Calculated properties

PBEsol run on Zr3GeO8 (P-43m, no. 215) finished: atomic volume = 10.7 Å3/atom; vs expt.: Zr3GeO8 (I-42m): volume 10.91 Å³/atom (diffraction)
r2SCAN run on In3AlP4 (I-42m) finished: atomic volume = 24.3 Å3/atom
HSE06 run on Cu2PbTe3 (Cm, no. 8) finished: atomic volume = 29.9 Å3/atom
r2SCAN run on PtNiCuAl3 (Amm2) finished: atomic volume = 13.3 Å3/atom
optB86b-vdW run on Sc4Zr2In2ON (I4/mmm, no. 139) finished: atomic volume = 17.6 Å3/atom
HSE06 run on InGeSb (R-3m) finished: atomic volume = 31.1 Å3/atom
PBEsol run on TaTiNb4Si4 (P4/m, no. 83) finished: atomic volume = 15.4 Å3/atom
r2SCAN run on IrAl7 (Cmmm) finished: atomic volume = 15.0 Å3/atom
HSEsol run on InCuSn (F-43m, no. 216) finished: atomic volume = 20.9 Å3/atom
PET-OMAD-S (machine-learned potential) run on GaAl5N4P2 (P3m1, no. 156), 4.5 GPa finished: atomic volume = 12.9 Å3/atom
PBEsol run on Ca3SeSi3 (Cmmm, no. 65) finished: atomic volume = 30.3 Å3/atom
HSE06 run on Sc3RhZn2 (P4/mmm, no. 123) finished: atomic volume = 18.0 Å3/atom
PET-OMAD-S+D3(BJ) (machine-learned potential) run on beta-Ga2Se3 (Cc), +0.8% biaxial strain in the (001) plane finished: atomic volume = 23.3 Å3/atom; vs expt.: unstrained Ga2Se3 (Cc): volume 24.56 Å³/atom (diffraction)
SevenNet-0 (machine-learned potential) run on CsHO (Cmc21, no. 36) finished: atomic volume = 19.2 Å3/atom
MACE-MPA-0 (machine-learned potential) run on WMo2Cr (P4mm) finished: atomic volume = 14.8 Å3/atom
AM05 run on BaMg2ZnGa (I4mm, no. 107) finished: atomic volume = 25.3 Å3/atom